DFT results

Within PET-OMat-S (machine-learned potential), WTeO6 [R-3] (+1% biaxial strain in the (0001) plane) is found to have a cell volume per atom of 13 Å³/atom. Within PBEsol, AlB2-type YB2 [P6/mmm] (+0.75% uniaxial strain along [1-100]) is found to have a cell volume per atom of 12 Å³/atom. In the lab, unstrained YB2 (P6/mmm) shows a volume of 11.98 Å³/atom (diffraction).